According to r2SCAN+rVV10, tetragonal Sr$_{8}$AuAs$_{5}$ (I$\bar{4}$, tetragonal) has a V/N of 30.0 A^3/atom. According to r²SCAN, tetragonal Ca$_{2}$La$_{5}$Y (I4/mmm, tetragonal) has a V/N of 38.2 A^3/atom. According to r2SCAN+rVV10, trigonal RbAgCeBr$_{6}$ (P$\bar{3}$1c, trigonal) has a V/N of 37.2 A^3/atom. According to r²SCAN, orthorhombic Fe$_{3}$Ni$_{4}$Pt$_{4}$ (Immm, orthorhombic) has a V/N of 12.9 A^3/atom. According to r²SCAN, tetragonal Ag$_{3}$Cl$_{2}$F (I4/mmm, tetragonal) has a V/N of 19.3 A^3/atom. According to r²SCAN, tetragonal NiCuZn (I4mm, tetragonal) has a V/N of 11.6 A^3/atom. At the r2SCAN+rVV10 level, monoclinic Rb$_{2}$PuSnSe$_{4}$ (P2/m, monoclinic) shows a V/N of 31.2 A^3/atom. According to r²SCAN, monoclinic AgCO$_{2}$N$_{6}$ (P2/c, monoclinic) has a V/N of 12.2 A^3/atom. According to r2SCAN+rVV10, monoclinic NH$_{4}$AsO$_{2}$ (P2$_{1}$/c, monoclinic) has a V/N of 9.2 A^3/atom. Experiment gives it a volume of 9.55 Å³/atom (100 K, diffraction). According to r²SCAN, monoclinic CsVO$_{2}$(SeO$_{3}$) (P2$_{1}$, monoclinic) has a V/N of 18.6 A^3/atom. According to r2SCAN+rVV10, monoclinic Na$_{2}$CeSbSe$_{4}$ (P2/m, monoclinic) has a V/N of 26.4 A^3/atom. According to r²SCAN, monoclinic ZnSc$_{6}$Se$_{3}$S$_{2}$ (C2/m, monoclinic) has a V/N of 19.5 A^3/atom. According to r²SCAN, orthorhombic Sr$_{2}$Co$_{2}$GaC (Immm, orthorhombic) has a V/N of 20.0 A^3/atom. At the r²SCAN level, hexagonal Ba(OH)Br (P6$_{3}$mc, hexagonal) shows a V/N of 23.8 A^3/atom. At the r2SCAN+rVV10 level, monoclinic CsLaGeS$_{4}$ (P2$_{1}$/m, monoclinic) shows a V/N of 28.4 A^3/atom. At the r²SCAN level, tetragonal CsInGe (P4/nmm, tetragonal) shows a V/N of 33.6 A^3/atom. At the r²SCAN level, inverse perovskite Yb$_{3}$PbO shows a V/N of 22.0 A^3/atom. When it is measured, the volume is 22.94 Å³/atom (diffraction). At the r²SCAN level, Fe3Ni6Al (P21/m) shows a V/N of 11.2 A^3/atom. At the r²SCAN level, orthorhombic Li$_{4}$VN$_{3}$ (Ibca, orthorhombic) shows a V/N of 9.4 A^3/atom. According to r²SCAN, monoclinic GdCrOS$_{2}$ (C2/m, monoclinic) has a V/N of 16.2 A^3/atom. According to r²SCAN, hexagonal Zn$_{2}$WMoN$_{4}$ (P$\bar{6}$m2, hexagonal) has a V/N of 9.8 A^3/atom. At the r²SCAN level, cubic DyTl (Pm$\bar{3}$m, cubic) shows a V/N of 26.7 A^3/atom. Experimentally, it has a volume of 26.22 Å³/atom (diffraction). At the r²SCAN level, monoclinic Pd$_{3}$PtAg (C2/m, monoclinic) shows a V/N of 15.5 A^3/atom. According to r²SCAN, tetragonal CaAuGa$_{6}$ (P4/mmm, tetragonal) has a V/N of 19.5 A^3/atom. At the r²SCAN level, monoclinic SrMg$_{2}$Zn$_{2}$ (C2/m, monoclinic) shows a V/N of 25.1 A^3/atom. According to r2SCAN+rVV10, triclinic C$_{9}$H$_{7}$FeO$_{4}$ (P$\bar{1}$, triclinic) has a V/N of 9.7 A^3/atom. When it is measured, the volume is 10.16 Å³/atom (150 K, diffraction). According to r²SCAN, Sr5Mg2Zn (Pbam) has a V/N of 39.6 A^3/atom. According to r²SCAN, orthorhombic SrAg$_{5}$In$_{2}$ (Immm, orthorhombic) has a V/N of 22.9 A^3/atom. At the r²SCAN level, Sr2Cu4Al5 (Fmmm) shows a V/N of 19.0 A^3/atom. At the r²SCAN level, orthorhombic Pd$_{6}$Cu$_{5}$Zn (Cmmm, orthorhombic) shows a V/N of 13.3 A^3/atom. According to r2SCAN+rVV10, InSnSe2 (R-3m) has a V/N of 25.7 A^3/atom. According to r²SCAN, hexagonal HfZrTi (P6$_{3}$/mmc, hexagonal) has a V/N of 20.9 A^3/atom.